Simulation summary

Task: estimate the DFT-PBE result for platinum (space group I4/mmm, No. 139).
Answer: volume 15.8 Å³ per atom
As measured, Pt (Fm-3m) has a volume of 15.09 Å³/atom (diffraction).

Q: What does PET-OMat-S (machine-learned potential) give for ordered Mg0.5Zn0.5Se (space group Pmc21, No. 26) (superlattice with a 1 + 1 repeat)?
A: The volume is 25.3 Å³ per atom.

Q: What does DFT-PBEsol give for AgTaO3 (space group R-3c)?
A: The hole mass (harmonic mean over directions) is 1.779 m_e.

Q: What does rev-vdW-DF2 give for MoVTeSSe2 (space group P3m1) (2 + 2 superlattice)?
A: The net magnetic moment is 0.13 μB per atom.

Q: What does GW (G₀W₀@PBE) give for ordered Al0.5Ga0.5As (space group P3m1, No. 156) (superlattice with a 2 + 2 repeat)?
A: The computed band gap is 1.71 eV.

Task: estimate the HSE06@PBE result for a two-dimensional crystal of molybdenum ditelluride (two monolayers in the same orientation, tellurium above tellurium).
Answer: electron affinity 3.46 eV

Task: estimate the rev-vdW-DF2 result for ordered W0.5Mo0.5Se0.5S0.5Te (space group P3m1, No. 156) (superlattice with a 1 + 1 repeat).
Answer: volume 22.0 Å³ per atom

Task: estimate the PBE+D3(BJ) result for a sheet of TiTe2 (two layers, parallel, Te over a deeper Te).
Answer: lattice constant a 3.673 Å, mean distance to the nearest neighbour 2.749 Å, height between the outermost atoms 9.975 Å and spacing of the two layers' centres 6.456 Å

Q: What does DFT (LDA) give for ordered Hf0.25Zr0.25Ti0.5N (space group Cm, No. 8) (superlattice with a 1 + 1 repeat)?
A: The density of states within about 0.4 eV of the Fermi level is 0.380 states/eV per atom.

Task: estimate the AM05 result for ordered GaP0.75As0.25 (space group Amm2, No. 38).
Answer: hole mass (harmonic mean over directions) 0.167 m_e

Q: What does DFT-r2SCAN give for PtLaGe (space group I41md, No. 109)?
A: The volume is 23.0 Å³ per atom.

Q: What does DFT-PBEsol give for In6PNAs4 (space group Pmm2, No. 25) (superlattice with a 2 + 2 repeat)?
A: The density is 5.681 g/cm³, the mean distance to the nearest neighbour is 2.449 Å, the lattice constant a is 4.156 Å, the lattice constant b is 12.52 Å, the lattice constant c is 11.61 Å and the mean distance from N to its 4 nearest neighbours is 2.257 Å.

Task: estimate the PET-MAD-S 1.6 (machine-learned potential) result for PtCu (space group P4/nmm, No. 129) (superlattice with a 2 + 2 repeat).
Answer: volume 13.5 Å³ per atom

Task: estimate the DFT-PBEsol result for NiPtPdTiSi4 (space group Pm, No. 6) (superlattice with a 1 + 1 repeat) (remark: doubtful: the average over energy may be far from the value at the Fermi level itself, and can even change the other way).
Answer: density of states within about 0.4 eV of the Fermi level 0.544 states/eV per atom

Task: estimate the PBE+D4 result for ordered Cd0.25Mg0.75Se0.5S0.5 (space group Cm, No. 8) (superlattice with a 1 + 1 repeat).
Answer: mean electron effective mass 0.21 electron masses

Q: What does DFT-r2SCAN give for ordered Cs0.5K0.5SnP (space group P3m1, No. 156) (superlattice with a 1 + 1 repeat)?
A: The formation energy is -0.43 eV per atom.

Q: What does WC give for wurtzite HgTe (space group P63mc)?
A: The volume is 34.9 Å³ per atom.
Experiment gives HgTe (F-43m) a volume of 34.01 Å³/atom (diffraction).

Task: estimate the DFT-r2SCAN result for TaNbN2 (space group Pmm2).
Answer: volume 10.8 Å³ per atom

Q: What does DFT (LDA) give for a two-dimensional crystal of tungsten ditelluride (two monolayers in the same orientation, tellurium above tellurium)?
A: The electron affinity is 3.17 eV.

Task: estimate the HSEsol result for a sheet of SnSSe (two layers, parallel, Se over Se).
Answer: computed band gap 1.46 eV

Task: estimate the GFN1-xTB (tight binding) result for Al4GaInP2As4 (space group Pmm2, No. 25) (superlattice with a 2 + 2 repeat).
Answer: volume 22.4 Å³ per atom

Q: What does WC give for ordered Sr0.5Ba0.5ZrO3 (space group P4/mmm, No. 123)?
A: The computed band gap is 3.10 eV.

Q: What does DFT (LDA) give for a two-dimensional crystal of GeBiSbS4 (180°-twisted bilayer, S-on-Ge stacking) (remark: doubtful)?
A: The work function is 6.30 eV.

Task: estimate the DFT-PBE result for Zn2Cu2YCeP4 (space group Pm, No. 6) (superlattice with a 1 + 1 repeat).
Answer: formation energy -0.77 eV per atom

Task: estimate the DFT-PBE result for a two-dimensional crystal of tungsten dioxide (180°-twisted bilayer, O-on-W stacking).
Answer: electron affinity 5.08 eV

Q: What does r2SCAN+D3(BJ) give for SnPbCSi (space group Pmm2) (3 + 3 superlattice)?
A: The density of states within about 0.4 eV of the Fermi level is 0.157 states/eV per atom.

Q: What does DFT-PBEsol give for GaInNAs (space group P3m1)?
A: The density is 6.093 g/cm³, the mean distance to the nearest neighbour is 2.237 Å, the lattice constant a is 3.606 Å, the lattice constant c is 6.619 Å and the mean distance from In to its nearest neighbour is 2.169 Å.

Q: What does DFT-r2SCAN give for ordered Ta0.5Nb0.5WGeSi3 (space group Pc, No. 7) (superlattice with a 2 + 2 repeat)?
A: The density of states within about 0.4 eV of the Fermi level is 0.238 states/eV per atom.

Q: What does DFT-PBE give for ordered PbS0.5Se0.5 (space group P3m1, No. 156)?
A: The mean electron effective mass is 0.20 electron masses.

Task: estimate the r2SCAN+SOC result for a two-dimensional crystal of ScGe2SbS5 (2L, parallel, top-layer S over bottom-layer Sc) (remark: doubtful).
Answer: work function 6.52 eV

Task: estimate the DFT-PBEsol result for marcasite-type iron diselenide.
Answer: formation energy -0.47 eV per atom
In the lab, FeSe2 (Pnnm) shows a formation enthalpy of -109 kJ/mol (give or take 0.052, at 298 K).

Task: estimate the DFT-r2SCAN result for ordered In0.5Ga0.5Sb (space group C222, No. 21).
Answer: density of states within about 0.4 eV of the Fermi level 0.376 states/eV per atom